DFT results

When Föppl-structure lithium peroxide (-1.5% biaxial strain in the (0001) plane) is calculated with LDA, the theoretical smallest direct gap is 2.069 eV. As measured, unstrained LiO (P63/mmc) has an optical gap of 3.0 eV (powder, 295 K, UV/Vis diffuse reflectance).
We ran BLYP+D3(BJ) on B3N2P (space group Imm2) (-1.6% uniaxial strain along [100]) and found that its theoretical smallest direct gap is 0.974 eV.
We ran GW (G0W0@PBE) on InGaS2 (space group R3m) and found that its theoretical smallest direct gap is 1.861 eV.
When CdI2-type tin diselenide (+2.25% uniaxial strain along [11-20]) is calculated with GW (G0W0@PBE), the theoretical smallest direct gap is 1.040 eV. In experiments on unstrained SnSe2 (CdI2 type, P-3m1), the smallest direct gap is 1.97 eV (single crystal, 77 K, allowed direct transitions, optical absorption edge).
We ran PBE+U on CaSrTi2O6 (space group Pmm2) (-1.5% biaxial strain in the (001) plane) (remark: doubtful: it relaxed to a cell whose proportions differ from the given one's by over 8%) and found that its theoretical smallest direct gap is 2.573 eV.
When ZrSnS3Se (space group P3m1) (on the lattice of WSnS3Se) is calculated with LAK, the theoretical smallest direct gap is 0.882 eV.
We ran PBE on Ge2Si3 (space group R3m) (+1.2% biaxial strain in the (0001) plane) and found that its theoretical smallest direct gap is 0.619 eV.
We ran r2SCAN0+D4 on Cd3S2Se (space group P3m1) and found that its theoretical smallest direct gap is 2.446 eV.